SnSiGe2 (space group P3m1), +3% biaxial strain in the (0001) plane
functional: r2SCAN
mean atomic volume: 26.3 Å³/atom

Ga4TeSe3 (space group P3m1), +1.2% uniaxial strain along [11-20]
functional: vdW-DF-cx
directionally averaged hole effective mass (harmonic mean): 0.136 m₀
E<sub>strain</sub>: 1.141 meV/atom
stress along the uniaxial loading direction (positive for tension): 0.804 GPa

AgCoZn<sub>2</sub> (space group P4/mmm), +1% (001) biaxial strain
functional: PBE
avg. Fermi velocity v<sub>F</sub>: 5.054 10⁵ m/s

CCdGeO (space group R3m)
functional: PBEsol
ΔE<sub>f</sub>: 0.37 eV per atom

FeCoB (space group Cm)
functional: PET-OMat-S (machine-learned potential)
lowest Γ-point phonon frequency excluding acoustic modes (imaginary reported as negative): 156.9 cm^-1

Al<sub>3</sub>AsP<sub>2</sub> (space group C222), +1.6% (001) biaxial strain
functional: RPBE
theoretical electronic band gap: 1.42 eV

delta-Ga<sub>3</sub>Ni<sub>5</sub>
functional: PBEsol
density of states N(E) averaged over approximately E<sub>F</sub> ± 0.2 eV: 0.498 states/eV per atom

ordered ZnS<sub>0.75</sub>Se<sub>0.25</sub> (space group P3m1)
functional: GLLB-SC
theoretical smallest valence-to-conduction band gap at the same k-point: 3.106 eV

ordered Sn<sub>0.5</sub>Ge<sub>0.5</sub>O<sub>2</sub> (space group Pnc2), -3% (001) biaxial strain
functional: rigid-ion Morse (force field)
E<sub>strain</sub>: 28.71 meV/atom
average in-plane stress (tensile positive): -14.65 GPa

Li2SrSiO4 (space group P3121), at 5 GPa
functional: PBEsol
mean atomic volume: 10.7 Å³/atom

CoCl2, sheet, +0.5% uniaxial strain in its plane, at right angles to a shortest lattice vector
functional: PBE
remark: without LO-TO splitting
highest Γ-point phonon frequency: 243 cm^-1

CoGe<sub>4</sub>Ni<sub>2</sub>Ti (space group Pm), +2% (100) biaxial strain
functional: PBE+SOC
density of states N(E) averaged over approximately E<sub>F</sub> ± 0.2 eV: 0.524 states/eV per atom

Te<sub>4</sub>TiV, 2D sheet
functional: PBEsol
net magnetic moment μ: 0.21 μ_B/atom

zinc-blende BeTe
functional: PBEsol
ΔE<sub>f</sub>: -0.35 eV per atom

LiAgB2C2 (space group P-3m1)
functional: SevenNet-l3i5 (machine-learned potential)
remark: doubtful: it relaxed to a cell whose proportions differ from the given one's by over 8%
G<sub>H</sub>: 46.53 GPa
E<sub>VRH</sub>: 126.1 GPa
elastic constant C<sub>11</sub>: 492.0 GPa
elastic constant C<sub>12</sub>: 163.8 GPa
elastic constant C<sub>13</sub>: 50.28 GPa
elastic constant C<sub>33</sub>: 123.9 GPa

CNb<sub>3</sub>O<sub>2</sub> (space group P-3m1)
functional: r2SCAN
density of states N(E) averaged over approximately E<sub>F</sub> ± 0.2 eV: 0.354 states/eV per atom

GeZrO3 (space group P4mm)
functional: r2SCAN
ΔE<sub>f</sub>: -2.38 eV per atom

O<sub>6</sub>ScTi<sub>2</sub>Y (space group P2<sub>1</sub>/c)
functional: PBE
density of states N(E) averaged over approximately E<sub>F</sub> ± 0.4 eV: 0.368 states/eV per atom
spin polarization near the Fermi level: 76.63 %
largest atomic spin magnetic moment: 0.975 μB

Cd<sub>5</sub>S<sub>5</sub>SeZn (space group P2)
functional: PBEsol
directionally averaged hole effective mass (harmonic mean): 0.294 m₀

4H-GaSe, -1.2% (0001) biaxial strain
functional: HSE06@PBE
theoretical electronic band gap: 1.79 eV
experiment: GaSe (P63mc): band gap = 2.3 eV (film, 3 layers, 77 K, scanning tunnelling spectroscopy)

SiC7 (space group P-43m)
functional: PBE+D3(BJ)
directionally averaged hole effective mass (harmonic mean): 0.414 m₀

LaSm (space group Pm-3m)
functional: PBEsol
density of states N(E) averaged over approximately E<sub>F</sub> ± 0.2 eV: 5.275 states/eV per atom
avg. Fermi velocity v<sub>F</sub>: 1.021 10⁵ m/s
spin polarization near the Fermi level: 82.08 %
largest atomic spin magnetic moment: 5.631 μB
energy difference ΔE with respect to the P4/mmm phase: 61.26 meV/atom

Ba<sub>4</sub>Sb<sub>3</sub> (space group I-43d)
functional: PBEsol
ΔE<sub>f</sub>: -1.02 eV per atom

Ti8Fe7Al15 (space group Imm2)
functional: PBE
largest atomic spin magnetic moment: 1.060 μB

CGe<sub>2</sub>Pb<sub>2</sub>Sn (space group P3m1)
functional: rev-vdW-DF2
density of states N(E) averaged over approximately E<sub>F</sub> ± 0.2 eV: 0.405 states/eV per atom

rock-salt NTi, +1.5% strain applied along the [110] axis
functional: PET-OMAD-S (machine-learned potential)
lowest Γ-point phonon frequency excluding acoustic modes (imaginary reported as negative): 521.7 cm^-1

SnGe4C (space group P3m1)
functional: PBE
bulk modulus: 57 GPa

BiFe<sub>2</sub>O<sub>6</sub>Ti (space group R3), -1% (0001) biaxial strain
functional: PBEsol
density of states N(E) averaged over approximately E<sub>F</sub> ± 0.2 eV: 0.776 states/eV per atom
spin polarization near the Fermi level: 14.83 %
largest atomic spin magnetic moment: 3.532 μB
E<sub>strain</sub>: 1.833 meV/atom
average in-plane stress (tensile positive): -2.510 GPa

CdIn<sub>2</sub>Te<sub>4</sub> (space group Ama2)
functional: PET-MAD-S 1.6 (machine-learned potential)
E − E(I-4 ordering): 14.66 meV/atom

MgO<sub>3</sub>Zn<sub>2</sub> (space group Imm2), -2.4% strain applied along the [001] axis
functional: PBEsol
remark: without LO-TO splitting
highest Γ-point phonon frequency: 548 cm^-1

O<sub>5</sub>TaV (space group I4mm)
functional: TPSS
remark: doubtful: it includes the strain energy of another functional's geometry
ΔE<sub>f</sub>: -2.35 eV per atom

B1 OZn, +4.5% (001) biaxial strain
functional: GW (G0W0@PBE)
theoretical electronic band gap: 1.61 eV
experiment: unstrained OZn (hexagonal): band gap = 3.3 eV (298 K, direct, approximate)